Computed values

GFN1-xTB (tight binding) predicts that SnGe9 (Imm2) ([001] axis strained by +1.6%, remaining dimensions unchanged) has a calculated band-gap energy of 0.0 eV. Experiment gives Ge0.9Sn0.1 (alloy, Fd-3m) a smallest direct gap of 0.53 eV (film, 59 nm, 82 K, photovoltage spectroscopy).
TPSS gives 4H-copper (P63/mmc) a calculated band-gap energy of 0.0 eV. In the lab, Cu (phase not stated) shows a band gap of 0 eV (a metal, no gap).
DFT-PBEsol predicts that Zn3SSeTe (P3m1) (-1% biaxial strain in the (0001) plane) has a calculated band-gap energy of 0.3 eV.
DFT-PBE predicts that GaAl2Sb3 (P3m1) has a calculated smallest valence-to-conduction band gap at the same k-point of 0.373 eV.
DFT-r2SCAN predicts that beryllium oxide (Fm-3m) (remark: doubtful: it includes the strain energy of another functional's geometry) has a formation energy from the elements of -2.4 eV per atom. In experiments on BeO (bromellite, P63mc), the formation enthalpy is -609.4 kJ/mol (298.15 K).
MACE-MPA-0 (machine-learned potential) predicts that Ta3Nb3Pb2 (R32) has a Hill-averaged shear modulus GH of 57.26 GPa, a Young's modulus (Voigt–Reuss–Hill average) of 152.8 GPa, an elastic stiffness coefficient c11 of 225.6 GPa, an elastic stiffness coefficient c12 of 112.0 GPa, an elastic stiffness coefficient c13 of 121.8 GPa and an elastic stiffness coefficient c33 of 219.9 GPa.
DFT-PBEsol predicts that Be2MnCo (Fm-3m) has a net magnetization of 0.7 Bohr magnetons per atom.
DFT-PBE predicts that In2GaAlS6 (Cm) has an average volume per atom of 22 Å^3/atom.